We ran SevenNet-l3i5 (machine-learned potential) on CuRh2Pt [I-4m2, #119] and found that its VRH shear modulus G is 59.59 GPa, its E_Hill is 163.0 GPa, its C11 is 246.9 GPa, its C12 is 187.7 GPa, its C13 is 183.2 GPa and its C33 is 250.1 GPa. When lime (calcium oxide) (+0.8% biaxial strain in the (111) plane) is calculated with r2SCAN+D3(BJ)-ATM, the average volume per atom is 14 Å^3/atom. In the lab, unstrained CaO (Fm-3m) shows a volume of 13.91 Å³/atom (diffraction). We ran r²SCAN on 4H-zinc sulfide (+2.25% shear strain between [1-100] and [11-20]) and found that its εs is 8. In the lab, unstrained ZnS (F-43m) shows a static permittivity of 8.9 (300 K, oscillator fit to infrared reflectivity). We ran r²SCAN on YIn2ScO6 [P1] and found that its average volume per atom is 13 Å^3/atom. When ordered SnS0.375Se0.5Te0.125 [R3m, #160] is calculated with r²SCAN, the mass per unit volume is 5.636 g cm⁻³, the nearest-neighbor distance averaged over all atoms is 2.856 Å, the length of lattice vector a is 4.213 Å, the lattice constant c is 85.62 Å and the mean first-shell distance at the Sn site is 3.000 Å. We ran WC on Mg3ZnTe4 [Pmm2] and found that its heat of formation is -0.7 eV per atom. We ran MACE-MPA-0 (machine-learned potential) on Hf3TaC4 [Cmmm, #65] and found that its wavenumber of the lowest-lying optical phonon at the Brillouin zone centre (negative if imaginary) is 108.2 cm⁻¹. We ran HSE on NaO3 (sodium ozonide) [Imm2, #44] and found that its average volume per atom is 13 Å^3/atom. In the lab, it shows a volume of 13.33 Å³/atom (diffraction).